Benchmark for C2H16B9N (P21)

### Volume
| source | value | notes |
|---|---|---|
| r²SCAN+rVV10 | 8.53 Å³/atom | calculated |
| PET-OMat-S+D3(BJ) (machine-learned potential) | 8.659 Å³/atom | calculated |
| rVV10 | 8.511 Å³/atom | calculated |
| expt. | 8.97 Å³/atom | 293 K, diffraction |